BaScSi (P4/nmm)
functional: r2SCAN+rVV10
volume: 28.9 Å³/atom

Ba2IrH5 (P4/nmm)
functional: r2SCAN
volume: 16.4 Å³/atom

La2In2BiSb3 (Pm)
functional: r2SCAN+rVV10
volume: 29.9 Å³/atom

scheelite-type strontium chromate
functional: r2SCAN
volume: 13.8 Å³/atom
experiment: SrCrO4 (P21/c): volume = 14.26 Å³/atom (diffraction)

Rb4SnO4 (P-42_1c)
functional: r2SCAN
volume: 22.1 Å³/atom
experiment: Rb4SnO4 (P-1): volume = 22.45 Å³/atom (293 K, diffraction)

Rb2ErGaF6 (Fm-3m)
functional: r2SCAN+rVV10
volume: 19.0 Å³/atom

Cu2NiTiO4 (P2/c)
functional: r2SCAN+U
volume: 11.2 Å³/atom

CsNa7Br2 (P4/mmm)
functional: optB86b-vdW
volume: 34.7 Å³/atom

Ag4AsPSe6 (Cm)
functional: r2SCAN
volume: 24.9 Å³/atom

Zr3Si2 (P4/mbm)
functional: PBEsol
volume: 18.2 Å³/atom

Ba2TiSiN4 (Pca2_1)
functional: r2SCAN
volume: 15.9 Å³/atom

YAlB4 (Pbam)
functional: r2SCAN+rVV10
volume: 10.2 Å³/atom

Be2TaN3 (Cc)
functional: r2SCAN
volume: 9.7 Å³/atom

GeSeS (Pmmn)
functional: rev-vdW-DF2
volume: 24.0 Å³/atom

NiBe3 (Fm-3m)
functional: r2SCAN
volume: 8.3 Å³/atom

vanadium(V) oxide (Fdd2)
functional: r2SCAN
volume: 18.2 Å³/atom
experiment: V2O5 (Pmmn): volume = 12.91 Å³/atom (diffraction)

La3Mg2P2Se2 (R-3m)
functional: r2SCAN+rVV10
volume: 24.8 Å³/atom

Nb5AlSb2 (I4/mcm)
functional: r2SCAN+rVV10
volume: 18.2 Å³/atom

Hf3TaBe4Ge4 (P-6m2)
functional: r2SCAN
volume: 14.3 Å³/atom

radium bromide (Fm-3m)
functional: r2SCAN
volume: 41.2 Å³/atom

Al3Ge2Sb3 (R3m)
functional: r2SCAN
volume: 27.9 Å³/atom

SnONH (P2_1/m)
functional: HSE06+D3
volume: 11.1 Å³/atom

Co2NiPt (P4_2/mmc)
functional: r2SCAN
volume: 12.1 Å³/atom

NiGe (P63/mmc)
functional: r2SCAN
volume: 13.8 Å³/atom
experiment: NiGe (Pnma): volume = 13.40 Å³/atom (diffraction)

Na4B5C5 (Cm)
functional: r2SCAN
volume: 10.2 Å³/atom

Li2TiMoO6 (R3)
functional: r2SCANh
volume: 9.9 Å³/atom

TaIr (Pmma)
functional: r2SCAN
volume: 15.8 Å³/atom
experiment: volume = 15.47 Å³/atom (diffraction)

hafnium pyroarsenate (P6_3/m)
functional: HSE06
volume: 17.4 Å³/atom

Mo2GeAs (P-6m2)
functional: r2SCAN
volume: 16.0 Å³/atom

SiB2S3 (R-3m)
functional: r2SCAN
volume: 32.9 Å³/atom

Cu2ZnGe5P8 (P-4)
functional: r2SCAN+rVV10
volume: 19.1 Å³/atom

LaCuO3 (Ibca)
functional: r2SCAN+U
volume: 14.1 Å³/atom
experiment: LaCuO3 (P4/mmm): volume = 11.59 Å³/atom (diffraction)